GGA-PBE run on CsCl-type ZnMn finished: volume = 13.8 Å³/atom; vs lab value: volume = 14.47 Å³/atom (diffraction)
GGA-PBE run on WCuSr₂O₆ [I4/m], uniaxially strained by -3% along [100] finished: density of states within about 0.2 eV of the Fermi level = 0.097 states/eV per atom, spin polarisation near the Fermi level = 38.41 %, largest spin moment on one atom = 0.519 μB, energy relative to the unstrained cell = 5.695 meV/atom, uniaxial stress, positive in tension = -5.020 GPa; vs lab value: unstrained WCuSr2O6 (I4/m): ordered moment = 0.57 μB (for Cu, 3 K, high-flux neutron powder diffraction)
MACE-MPA-0 (machine-learned potential) run on BiNbLi₂O₆ [R3], uniaxially strained by -1% along [0001] finished: volume = 12.3 Å³/atom
GGA-PBE run on Al₂GaSc₂N₅ [C2/m] finished: mean distance from the Ga site to its 6 nearest neighbours = 2.171 Å
LDA run on Al₃PAs₂ [Imm2] finished: bulk modulus = 79 GPa
PET-MAD-S 1.6 (machine-learned potential) run on cassiterite (SnO₂), (001)-plane biaxial strain: +1.5% finished: lowest optical phonon at the zone centre (negative if imaginary) = 109.2 cm⁻¹
SCAN run on Hf₂BiKO₆ [Amm2] finished: mean electron effective mass = 1.13 m_e
HSE06 run on VSnS4 [P-3m1] finished: net magnetic moment = 0.17 μB/atom
PBE+D3(BJ) run on GaIn₃Se₂S₂ [P3m1], at a pressure of 3 GPa finished: volume = 24.5 Å³/atom
PET-OMat-S (machine-learned potential) run on GeSi₂C₂Sn [Cm], (100)-plane biaxial strain: +0.75% finished: energy relative to the unstrained cell = 1.413 meV/atom, mean in-plane stress, positive in tension = 1.922 GPa
TPSS run on B2 AgSc (remark: without LO-TO splitting) finished: highest zone-center phonon frequency = 171 cm-1
WC run on NbZr₃C₄ [R3̄m], (0001)-plane biaxial strain: +2% finished: calculated band gap = 0.00 eV
r²SCAN run on VMgAsO₆ [Cm], at a pressure of 4.5 GPa finished: volume = 10.3 Å³/atom
r2SCAN+rVV10 run on NbZr₂HfO₈ [R3̄m], at a pressure of 2.5 GPa (remark: doubtful) finished: density of states within about 0.4 eV of the Fermi level = 0.321 states/eV per atom
MACE-MPA-0 (machine-learned potential) run on Hf3Si3N8 [P-6] (remark: without LO-TO splitting) finished: highest zone-center phonon frequency = 788 cm-1
PBE+D3(BJ) run on Sb₂SiO₅ [Imm2] finished: calculated band gap = 0.60 eV
PBE0@PBE run on Sn₂SSe, two-dimensional (2D) nanosheet, with the lattice vectors of Ge₂SSe finished: calculated smallest direct gap = 2.460 eV
GGA-PBE run on AuKSeO₆ [P312], at a pressure of 12 GPa finished: calculated band gap = 1.60 eV
PBE+rVV10L run on CdSiSeTe₂ [R3m], (0001)-plane biaxial strain: -1.2% (remark: doubtful: the k-mesh, or the interpolation on it, may be too coarse) finished: density of states within about 0.2 eV of the Fermi level = 0.442 states/eV per atom
GGA-PBEsol run on Nb5As6 [P63/mcm] finished: formation energy = -0.42 eV/atom
rev-vdW-DF2 run on SnGeO₂ [P4/nmm], (001)-plane biaxial strain: -0.8% finished: strain normal to the (001) plane = 0.489 %
HSE03 run on zinc blende ZnSe finished: calculated band gap = 2.31 eV; vs lab value: band gap = 2.69 eV (free-exciton photoluminescence at room temperature)
r²SCAN run on Ga₂PAs [Pmn2₁], (001)-plane biaxial strain: +2% finished: volume = 21.9 Å³/atom
GGA-PBEsol run on BiSbO₄ [P2₁/c] finished: mean electron effective mass = 0.50 m_e
rVV10 run on CrVS₄ [P6̄m2], with the lattice vectors of MoCrS₄ finished: density of states within about 0.2 eV of the Fermi level = 0.256 states/eV per atom, spin polarisation near the Fermi level = -35.15 %, largest spin moment on one atom = 0.706 μB
GGA-PBE run on NbTaK₂O₆ [Fm3̄m], (001)-plane biaxial strain: -0.8% finished: density = 5.785 g/cm³, mean distance to the nearest neighbour = 2.163 Å, shortest distance from K to its first shell of neighbours = 2.822 Å, longest distance from K to its first shell of neighbours = 2.838 Å, strain normal to the (001) plane = 0.306 %
HSE06@PBE run on W₂SeTe₃ [P3m1] finished: calculated band gap = 1.13 eV
LDA run on AlGaB₂N₄ [P3m1] (remark: doubtful) finished: mean electron effective mass = 0.50 m_e
rev-vdW-DF2 run on Pb3TeO6 [Cmcm], on the lattice of Pb3SeO6 finished: mean distance to the nearest neighbour = 2.072 Å, mean distance from the Te site to its 4 nearest neighbours = 1.853 Å
GGA-PBE run on Al₈Cu₃Ir [C222], (010)-plane biaxial strain: +3% (remark: doubtful) finished: energy relative to the unstrained cell = 15.51 meV/atom
RPBE run on HfSSe [C2/m] finished: calculated smallest direct gap = 0.492 eV
HSE06 run on BaSrZrTiO6 [Pmm2] finished: calculated smallest direct gap = 4.006 eV